Calculated properties

DFT (LDA) gives the (010) surface of BiSbSTe2 (C2/m) (8.4 Å film) a calculated bandgap of 0.83 eV. HSE06@PBE gives Ga5AlP6 (Cm) a calculated bandgap of 2.28 eV. DFT-r2SCAN gives a (112̄0)-oriented Sn₃CGe₂ surface (P3m1, #156) (thickness t = 4.1 Å) an electron affinity (EA) of 4.11 eV. DFT-PBE predicts that a (100)-oriented La₄N₂S₃ surface (Pnnm, #58) (thickness t = 13.6 Å) (remark: doubtful: the cells may differ in a second way, such as a distortion that only some of them made, so their differences needn't come from the stated change) has an ionization energy of 2.95 eV. PBE+D3(BJ) predicts that a (100)-oriented Mg₂Li₃ surface (C2/m, #12) (thickness t = 21.6 Å) (remark: doubtful: it includes the strain energy of another functional's geometry) has a specific surface energy of 0.99 J/m2. LAK gives a neutral Te vacancy in Hf3S2Se3Te (P3m1) (36-atom cell) (remark: doubtful) a density of electronic states g(E) within roughly 0.4 eV on either side of the Fermi level of 0.213 states/eV per atom. DFT-PBEsol predicts that a (001)-oriented MnMg₂B₆ surface (C2/m, #12) (thickness t = 6.1 Å) has a specific surface energy of 2.01 J/m2. DFT-PBEsol predicts that a neutral O monovacancy (VO) (site 3 of 3) in a sheet of H₂Al₂SO₃ (calculated in a cell of 32 atoms) (remark: doubtful) has an ionization energy of 2.98 eV. DFT-PBE predicts that a (101)-oriented NiRu surface (P4/mmm, #123) (thickness t = 6.4 Å) has an average nearest-neighbor distance ⟨d_NN⟩ of 2.541 angstrom, a slab thickness d between the centres of the outermost atoms of 4.136 angstrom and a shortest nearest-neighbor distance of 2.538 angstrom. DFT (LDA) gives chalcopyrite MgSiAs₂ (I4̄2d, #122) a calculated bandgap of 1.05 eV. In experiments on it, the band gap is 1.83 eV. DFT-PBEsol predicts that Al₂InScO₆ (R3, #146) has a bulk modulus B of 204 GPa. DFT (LDA) predicts that a neutral As vacancy in GaAlPAs (Pmm2) (32-atom cell) (remark: doubtful: the moment doesn't fit the electron count, so bands are partly filled on this k-mesh) has a net μ_spin per cell of 0.702 μB and a maximum local spin moment of 0.042 μB. DFT-PBEsol predicts that a (110)-oriented Al₄Ni₃ surface (C2/m, #12) (thickness t = 10.9 Å) has a work function φ of 4.33 eV. DFT-PBE predicts that neutral antisite Rb on the K sublattice in ordered Rb$_{0.5}$K$_{0.5}$Br$_{0.5}$I$_{0.5}$ (P4/mmm, no. 123) (32-atom cell, chemical potentials of the pure elements) has a formation enthalpy of -0.02 eV. DFT-PBEsol predicts that Ba3B6Sn2O16 (P-1) has a calculated bandgap of 2.90 eV. DFT-PBE predicts that the (110) surface of 3C-SiC (F-43m) (10.8 Å film, hydrogen-capped) has a surface energy referenced to the bulk and molecular H₂ of -0.093 J/m2. DFT-r2SCAN gives N substituting for O in CsIO3 (R3m) (1 in 27) a unit-cell parameter a of 6.648 angstrom, a lattice parameter c of 8.120 angstrom, an avg. dopant–NN distance of 1.911 angstrom and an atomic volume change ΔΩ/Ω_0 of 0.446 %. rev-vdW-DF2 gives W₂TeSe₃ (P3m1, #156) an enthalpy of mixing ΔH_mix from the P63/mmc end members WTe₂ and WSe₂ of 24.86 meV per atom. DFT-r2SCAN predicts that neutral interstitial B (Bᵢ) in VTiO₄ (Cmmm, #65) (24-atom supercell, elemental reference states) (remark: doubtful: it includes the strain energy of another functional's geometry) has a formation enthalpy of -2.04 eV. DFT (LDA) predicts that the (010) surface of CrTaN2 (Cm) (4.1 Å film) (remark: not the ground state) has a magnetization M of 0.37 μB/atom. DFT-PBE predicts that a neutral Sb-on-Ga antisite defect (SbGa) in GaBSb₂ (P4̄m2, #115) (calculated in a cell of 64 atoms) (remark: doubtful) has a net μ_spin per cell of 0.240 μB and a maximum local spin moment of 0.014 μB. DFT (LDA) predicts that a neutral Mg monovacancy (VMg) in bridgmanite (MgSiO₃) (Pnma, #62) (calculated in a cell of 40 atoms) has an average displacement of first-nearest-neighbor atoms away from the defect site of 0.071 angstrom and a largest host-atom relaxation distance of 0.123 angstrom. DFT-HSE06 gives a 2D sheet of TiHfN₂Cl₂ (P2₁/m, #11) (N = 2 layers) a calculated minimum direct band gap of 2.189 eV. DFT-PBEsol predicts that Ge₂TeSe (Pm, #6) has a V/N of 24.3 Å3/atom. DFT-r2SCAN predicts that a neutral P monovacancy (VP) in AlPO₄ (I4̄, #82) ((001) biaxial strain ε = -1.5%, 48-atom cell, relative to the pure elements) (remark: doubtful: it includes the strain energy of another functional's geometry) has a formation enthalpy of 17.48 eV. DFT-PBE predicts that a (110)-oriented B2 FeCo surface (Pm3̄m, #221) (thickness t = 7.9 Å) has a magnetization M of 2.22 μB/atom. rVV10 predicts that a (110)-oriented TiN surface (thickness t = 10.5 Å) has a density of electronic states g(E) within roughly 0.2 eV on either side of the Fermi level of 0.492 states/eV per atom. DFT-r2SCAN gives the (001) surface of B20 NiSi (P213) (4.5 Å film) (remark: doubtful: it includes the strain energy of another functional's geometry) a specific surface energy of 1.07 J/m2. PBE+D3 predicts that the (100) surface of low cristobalite (SiO₂) (thickness t = 5.0 Å) has an ionization energy of 8.77 eV. In experiments on SiO2 (amorphous), the ionisation energy is 9.4 eV. DFT-PBE gives Ga3Al2AsSb4 (Imm2) (remark: doubtful: it includes the strain energy of another functional's geometry) a formation enthalpy of -0.19 eV atom⁻¹. MEAM (force field) predicts that Co₄Fe (C2/m, #12) has a lowest zone-center optical phonon frequency (negative if imaginary) of 138.4 cm^-1. DFT-PBEsol gives a (010)-oriented Pt₂GeSi surface (Pmc2₁, #26) (thickness t = 12.0 Å) (remark: doubtful) a density of electronic states g(E) within roughly 0.2 eV on either side of the Fermi level of 0.429 states/eV per atom.